compound & space group & system & method & remark & result & experiment \\
\hline
orthorhombic ordered Ta$_{0.5}$Nb$_{0.5}$P & Pmm2 & - & PBEsol & - & formation energy per atom -1.06 eV per atom & - \\
trigonal CN$_2$NbTi$_2$ & P$\bar{3}$m1 & - & MACE-MPA-0 (machine-learned potential) & - & Hill shear modulus 172.7 GPa; aggregate Young's modulus Y (VRH) 433.0 GPa; elastic tensor component C$_{11}$ 517.8 GPa; elastic tensor component C$_{12}$ 170.4 GPa; elastic tensor component C$_{13}$ 199.9 GPa; elastic tensor component C$_{33}$ 465.4 GPa & - \\
tetragonal barium manganese arsenide & I4/mmm & at a pressure of 20 GPa & MACE-MPA-0 (machine-learned potential) & - & cell volume per atom 17.1 Å3/atom & - \\
orthorhombic MoP$_4$Ta$_2$W & Pmm2 & +1% [100] uniaxial strain & r2SCAN & - & first-shell Mo bond distance (max.) 2.473 Å; mean lateral strain ε$_{lat}$ -0.262 % & - \\
cubic rubidium germanium iodide & Pm$\bar{3}$m & - & GW (G0W0@PBE) & - & calculated bandgap 1.06 eV & - \\
hexagonal MoN$_2$Zr & P$\bar{6}$m2 & - & PBE & - & cell volume per atom 11.2 Å3/atom & - \\
cubic C$_4$SiTa$_3$ & P$\bar{4}$3m & - & PET-OMAD-S (machine-learned potential) & - & incompressibility 220 GPa & - \\
CoFe & P-6m2 & - & PBEsol & not the ground state & magnetic moment per atom 2.03 μB per atom & CoFe (Pm-3m): saturation moment per atom = 2.4 μB (nearly complete atomic order) \\
hexagonal FScSe$_3$Zn$_2$ & P$\bar{6}$m2 & - & PBEsol & - & lattice constant a 3.736 Å; c lattice constant 9.935 Å; density 5.968 g/cm³; mean nearest-neighbour distance 2.486 Å & - \\
anatase-type zirconia & - & - & PBE & - & calculated lowest direct band-gap energy E$_{dir}$ 4.116 eV & ZrO2 (monoclinic, P21/c): smallest direct gap = 5.3 eV (electron energy loss spectroscopy) \\
orthorhombic Al$_6$TaTi & Cmmm & - & PBEsol & - & formation energy per atom -0.37 eV per atom & - \\
orthorhombic BRe$_3$ & Cmcm & - & rSCAN & - & DOS near E$_F$ (about ±0.2 eV) 0.541 states/eV per atom & - \\